Simulation summary

We ran HSE06@PBE on cubic perovskite barium zirconium oxide (-2.4% uniaxial strain along [110], other dimensions held) and found that its calculated VBM–CBM gap is 5.0 eV. As measured, unstrained BaZrO3 (Pm-3m) has a band gap of 4.97 eV (powder, 295 K, diffuse reflectance).